Calculated properties

DFT-HSE06 predicts that inverse spinel nickel gallate (Imma) has a calculated bandgap energy of 3.02 eV. In the lab, NiGa2O4 (alloy, Fd-3m) shows a band gap of 3.8 eV (film, spectroscopic ellipsometry).